First-principles data

At the PBE level, a sheet of Sb2Se3 shows a calculated widest gap near the Fermi level of 0.552 eV and a calculated gap between filled and empty levels of 0.552 eV.
According to HSE06, Al7P3As4 (C2) has a calculated widest gap near the Fermi level of 2.187 eV and a calculated gap between filled and empty levels of 2.187 eV.
According to PBE, a neutral N vacancy in Ge3N4 (I-43d) (28-atom cell) has a calculated widest gap near the Fermi level of 0.919 eV and a calculated gap between filled and empty levels of 0.000 eV.
At the revPBE level, a neutral Zr monovacancy in Ge1 Hf1 S8 Zr2 (No. 111) (24-atom cell) shows a calculated widest gap near the Fermi level of 0.947 eV and a calculated gap between filled and empty levels of 0.000 eV.
According to HSE06@PBE, B1 Ge1 Li1 O4 (No. 82) has a calculated widest gap near the Fermi level of 6.435 eV and a calculated gap between filled and empty levels of 6.435 eV.
According to vdW-DF2, Ga4P3As (R-3m) has a calculated widest gap near the Fermi level of 0.678 eV and a calculated gap between filled and empty levels of 0.678 eV. Experiment gives GaP0.75As0.25 (alloy, F-43m) a band gap of 2.12 eV (300 K, indirect, single-crystal epitaxial film, optical measurement).
At the HSE06 level, N at the O position in Ba2 O6 Ti1 Zr1 (No. 225) (8.33% N) (remark: doubtful) shows a calculated widest gap near the Fermi level of 0.913 eV. When undoped Ba2 O6 Ti1 Zr1 (alloy, Pm-3m) is measured, the band gap is 3.3 eV (diffuse reflectance).
At the LDA level, Se at the Cl position (next to 6 K) in Cl3 K2 Na1 (No. 164) (1 in 12) shows a calculated widest gap near the Fermi level of 3.255 eV and a calculated gap between filled and empty levels of 0.000 eV.
At the r²SCAN level, S substituting for P in InAlPAs (R3m) (under +3% of biaxial strain in the (0001) plane (on the ordered crystal's own axes), 1 in 7) shows a calculated widest gap near the Fermi level of 1.016 eV and a calculated gap between filled and empty levels of 0.000 eV.
At the HSE06 level, N3 P1 Ti1 (No. 38) shows a calculated widest gap near the Fermi level of 1.693 eV and a calculated gap between filled and empty levels of 1.693 eV.
According to TPSS, a neutral Y monovacancy (site 1 of 2) in Nb1 O8 Ta1 Y2 (No. 5) (24-atom cell) has a calculated widest gap near the Fermi level of 2.480 eV and a calculated gap between filled and empty levels of 0.087 eV.
At the HSE06 level, a neutral Mg monovacancy (site 1 of 3) in Mg3 S6 Se1 Zn4 (No. 1) (28-atom cell) (remark: doubtful: the moment doesn't fit the electron count, so bands are partly filled on this k-mesh) shows a calculated widest gap near the Fermi level of 2.835 eV, a calculated gap between filled and empty levels of 0.000 eV, a net spin moment of the cell of 1 μB and a largest spin moment on one atom of 0.327 μB.